Computed values

Ti2CS (space group P63/mmc) was studied in PBEsol, where its phonon-limited basal-plane resistivity at 300 K equals 13.86 micro-ohm cm, its ρ<sub>c</sub> (phonon-limited, 300 K) equals 17.01 micro-ohm cm, its dimensionless electron–phonon coupling λ<sub>el</sub>-ph equals 0.114 and its electronic mean free path at T = 300 K equals 20.59 nm. Experiment gives Ti2CS (P63/mmc) a resistivity of 52 μΩ cm (MAX phase, 300 K, residual resistivity ratio 2.3).
Within PBEsol, fcc Cu (+0.8% biaxial strain in the (001) plane) is found to have a phonon-limited basal-plane resistivity at 300 K of 1.683 micro-ohm cm, a ρ<sub>c</sub> (phonon-limited, 300 K) of 1.694 micro-ohm cm, a dimensionless electron–phonon coupling λ<sub>el</sub>-ph of 0.119 and an electronic mean free path at T = 300 K of 40.03 nm. Measurements on unstrained Cu (Fm-3m) find an electron–phonon coupling constant of 0.13 (tunnelling). Measurements on unstrained Cu (fcc, Fm-3m) find a resistivity of 1.69 μΩ cm and a resistivity of 1.7 μΩ cm (bulk).
cubic Nb<sub>3</sub>Sb (space group Pm-3n, no. 223) (-3.6% uniaxial strain along [001]) was studied in PBEsol, where its phonon-limited basal-plane resistivity at 300 K equals 63.22 micro-ohm cm, its ρ<sub>c</sub> (phonon-limited, 300 K) equals 53.46 micro-ohm cm, its dimensionless electron–phonon coupling λ<sub>el</sub>-ph equals 0.357 and its electronic mean free path at T = 300 K equals 6.063 nm. In the lab, unstrained Nb3Sb (Pm-3n) shows a resistivity of 70 μΩ cm (single crystal, 295 K, spot-welded leads), a resistivity of 72 μΩ cm (single crystal, 300 K, four-probe ac) and an electron–phonon coupling constant of 0.3 (polycrystal, by McMillan's formula, McMillan equation).
Within PBEsol, cubic Ta (space group Im-3m, no. 229) (-0.75% biaxial strain in the (001) plane) is found to have a phonon-limited basal-plane resistivity at 300 K of 12.10 micro-ohm cm, a ρ<sub>c</sub> (phonon-limited, 300 K) of 12.52 micro-ohm cm, a dimensionless electron–phonon coupling λ<sub>el</sub>-ph of 0.935 and an electronic mean free path at T = 300 K of 3.749 nm. In experiments on unstrained Ta (Im-3m), the resistivity is 13.5 μΩ cm (298 K) and the electron–phonon coupling constant is 0.65 (by McMillan's formula, from Tc and Debye temperature, mu* = 0.13). In experiments on unstrained Ta (body-centered cubic, Im-3m), the resistivity is 13.5 μΩ cm (293 K).
trigonal HfTi<sub>2</sub>C<sub>3</sub> (space group P-3m1, no. 164) was studied in r2SCAN, where its phonon-limited basal-plane resistivity at 300 K equals 13.86 micro-ohm cm, its ρ<sub>c</sub> (phonon-limited, 300 K) equals 12.69 micro-ohm cm, its dimensionless electron–phonon coupling λ<sub>el</sub>-ph equals 0.214 and its electronic mean free path at T = 300 K equals 20.82 nm.
hexagonal Hf<sub>2</sub>RuC (space group P6<sub>3</sub>/mmc, no. 194) (on the lattice of Ti2RuC) was studied in PBEsol, where its phonon-limited basal-plane resistivity at 300 K equals 16.41 micro-ohm cm, its ρ<sub>c</sub> (phonon-limited, 300 K) equals 15.79 micro-ohm cm, its dimensionless electron–phonon coupling λ<sub>el</sub>-ph equals 0.493 and its electronic mean free path at T = 300 K equals 6.249 nm.
Within PBEsol, hexagonal ScAuGe (space group P6<sub>3</sub>mc, no. 186) (at 2.5 GPa) (remark: doubtful) is found to have a phonon-limited basal-plane resistivity at 300 K of 40.41 micro-ohm cm, a ρ<sub>c</sub> (phonon-limited, 300 K) of 116.4 micro-ohm cm, a dimensionless electron–phonon coupling λ<sub>el</sub>-ph of 0.307 and an electronic mean free path at T = 300 K of 48.03 nm. Measurements on ScAuGe (P63mc) at ambient pressure find a resistivity of 60 μΩ cm (polycrystal, 300 K).
α-WC (-1.2% uniaxial strain along [0001]) was studied in PBEsol, where its phonon-limited basal-plane resistivity at 300 K equals 9.769 micro-ohm cm, its ρ<sub>c</sub> (phonon-limited, 300 K) equals 12.26 micro-ohm cm, its dimensionless electron–phonon coupling λ<sub>el</sub>-ph equals 0.154 and its electronic mean free path at T = 300 K equals 24.93 nm. When unstrained WC (WC type, P-6m2) is measured, the resistivity is 19.2 μΩ cm. When unstrained WC (δ-WC, hexagonal, P-6m2) is measured, the resistivity is 20 μΩ cm.
NiAs-type NiTe (space group P6<sub>3</sub>/mmc, no. 194) was studied in PBEsol, where its phonon-limited basal-plane resistivity at 300 K equals 18.05 micro-ohm cm, its ρ<sub>c</sub> (phonon-limited, 300 K) equals 13.43 micro-ohm cm, its dimensionless electron–phonon coupling λ<sub>el</sub>-ph equals 0.484 and its electronic mean free path at T = 300 K equals 6.068 nm.
Within PBEsol, shandite-type Ni<sub>3</sub>Sn<sub>2</sub>S<sub>2</sub> (-2.4% uniaxial strain along [0001]) is found to have a phonon-limited basal-plane resistivity at 300 K of 32.96 micro-ohm cm, a ρ<sub>c</sub> (phonon-limited, 300 K) of 68.93 micro-ohm cm, a dimensionless electron–phonon coupling λ<sub>el</sub>-ph of 0.377 and an electronic mean free path at T = 300 K of 6.277 nm. Experimentally, unstrained Ni3Sn2S2 (R-3m) has a resistivity of 40 μΩ cm (polycrystal, 98% dense, 300 K, Linseis LSR3-800).
Within r2SCAN, body-centered cubic Mo (+1.6% biaxial strain in the (001) plane) is found to have a phonon-limited basal-plane resistivity at 300 K of 6.090 micro-ohm cm, a ρ<sub>c</sub> (phonon-limited, 300 K) of 5.957 micro-ohm cm, a dimensionless electron–phonon coupling λ<sub>el</sub>-ph of 0.444 and an electronic mean free path at T = 300 K of 12.26 nm. When unstrained Mo (Im-3m) is measured, the resistivity is 5.2 μΩ cm (bulk) and the resistivity is 5 μΩ cm. When unstrained Mo (bcc, Im-3m) is measured, the electron–phonon coupling constant is 0.41.
Within PBEsol, hexagonal PtSb (space group P6<sub>3</sub>/mmc, no. 194) (on the lattice of NiSb) is found to have a phonon-limited basal-plane resistivity at 300 K of 11.23 micro-ohm cm, a ρ<sub>c</sub> (phonon-limited, 300 K) of 15.07 micro-ohm cm, a dimensionless electron–phonon coupling λ<sub>el</sub>-ph of 0.481 and an electronic mean free path at T = 300 K of 9.438 nm.
Within PBEsol, alpha-Ta<sub>2</sub>C (at 3 GPa) is found to have a phonon-limited basal-plane resistivity at 300 K of 15.31 micro-ohm cm, a ρ<sub>c</sub> (phonon-limited, 300 K) of 12.48 micro-ohm cm, a dimensionless electron–phonon coupling λ<sub>el</sub>-ph of 0.177 and an electronic mean free path at T = 300 K of 18.34 nm. In experiments on Ta2C (P-3m1) at ambient pressure, the resistivity is 49 μΩ cm (293 K).
Within PBEsol, rhombohedral Au<sub>5</sub>Ag (space group R32, no. 155) is found to have a phonon-limited basal-plane resistivity at 300 K of 3.386 micro-ohm cm, a ρ<sub>c</sub> (phonon-limited, 300 K) of 3.740 micro-ohm cm, a dimensionless electron–phonon coupling λ<sub>el</sub>-ph of 0.197 and an electronic mean free path at T = 300 K of 27.68 nm.
hexagonal LaZn<sub>5</sub> (space group P6/mmm, no. 191) was studied in r2SCAN, where its phonon-limited basal-plane resistivity at 300 K equals 37.48 micro-ohm cm, its ρ<sub>c</sub> (phonon-limited, 300 K) equals 22.27 micro-ohm cm, its dimensionless electron–phonon coupling λ<sub>el</sub>-ph equals 0.543 and its electronic mean free path at T = 300 K equals 6.374 nm.
cubic Ag (space group Fm-3m, no. 225) (-1% biaxial strain in the (001) plane) was studied in r2SCAN, where its phonon-limited basal-plane resistivity at 300 K equals 1.749 micro-ohm cm, its ρ<sub>c</sub> (phonon-limited, 300 K) equals 1.766 micro-ohm cm, its dimensionless electron–phonon coupling λ<sub>el</sub>-ph equals 0.139 and its electronic mean free path at T = 300 K equals 49.94 nm. When unstrained Ag (Fm-3m) is measured, the resistivity is 1.6 μΩ cm (300 K) and the electron–phonon coupling constant is 0.13 (recommended thermodynamic lambda). When unstrained Ag (cubic, Fm-3m) is measured, the resistivity is 1.59 μΩ cm (293 K).
Within PBEsol, ZrTi2C3 (space group P-3m1) is found to have a phonon-limited basal-plane resistivity at 300 K of 15.60 micro-ohm cm, a ρ<sub>c</sub> (phonon-limited, 300 K) of 13.70 micro-ohm cm, a dimensionless electron–phonon coupling λ<sub>el</sub>-ph of 0.199 and an electronic mean free path at T = 300 K of 19.66 nm.
Within PBEsol, tetragonal TaMo (space group P4/nmm, no. 129) is found to have a phonon-limited basal-plane resistivity at 300 K of 4.961 micro-ohm cm, a ρ<sub>c</sub> (phonon-limited, 300 K) of 5.734 micro-ohm cm, a dimensionless electron–phonon coupling λ<sub>el</sub>-ph of 0.284 and an electronic mean free path at T = 300 K of 14.70 nm.
Within PBEsol, tetragonal Ti<sub>2</sub>CuGa (space group P4/mmm, no. 123) (on the lattice of Ti2CuAl) is found to have a phonon-limited basal-plane resistivity at 300 K of 25.66 micro-ohm cm, a ρ<sub>c</sub> (phonon-limited, 300 K) of 40.69 micro-ohm cm, a dimensionless electron–phonon coupling λ<sub>el</sub>-ph of 0.425 and an electronic mean free path at T = 300 K of 4.443 nm.
bcc V (+1% uniaxial strain along [001]) was studied in PBEsol, where its phonon-limited basal-plane resistivity at 300 K equals 24.01 micro-ohm cm, its ρ<sub>c</sub> (phonon-limited, 300 K) equals 24.33 micro-ohm cm and its electronic mean free path at T = 300 K equals 1.604 nm. When unstrained V (Im-3m) is measured, the resistivity is 19.6 μΩ cm (electrical conductivity). When unstrained V (bcc, Im-3m) is measured, the resistivity is 20 μΩ cm (298 K).
Within PBEsol, epsilon-Ti2N (space group P42/mnm) (+3.6% biaxial strain in the (001) plane, other dimensions held) is found to have a phonon-limited basal-plane resistivity at 300 K of 48.41 micro-ohm cm, a ρ<sub>c</sub> (phonon-limited, 300 K) of 16.74 micro-ohm cm, a dimensionless electron–phonon coupling λ<sub>el</sub>-ph of 0.376 and an electronic mean free path at T = 300 K of 4.809 nm.
Au2InSn (space group P-6m2) (on the lattice of Au2AgSn) was studied in PBEsol, where its phonon-limited basal-plane resistivity at 300 K equals 9.422 micro-ohm cm, its ρ<sub>c</sub> (phonon-limited, 300 K) equals 15.35 micro-ohm cm, its dimensionless electron–phonon coupling λ<sub>el</sub>-ph equals 0.435 and its electronic mean free path at T = 300 K equals 11.44 nm.
Within PBEsol, Hf2Al (space group I4/mcm) is found to have a phonon-limited basal-plane resistivity at 300 K of 66.61 micro-ohm cm, a ρ<sub>c</sub> (phonon-limited, 300 K) of 36.06 micro-ohm cm, a dimensionless electron–phonon coupling λ<sub>el</sub>-ph of 0.559 and an electronic mean free path at T = 300 K of 2.797 nm.
tetragonal TiNbC<sub>2</sub> (space group P4/mmm, no. 123) was studied in PBEsol, where its phonon-limited basal-plane resistivity at 300 K equals 16.77 micro-ohm cm, its ρ<sub>c</sub> (phonon-limited, 300 K) equals 14.69 micro-ohm cm, its dimensionless electron–phonon coupling λ<sub>el</sub>-ph equals 0.522 and its electronic mean free path at T = 300 K equals 6.360 nm.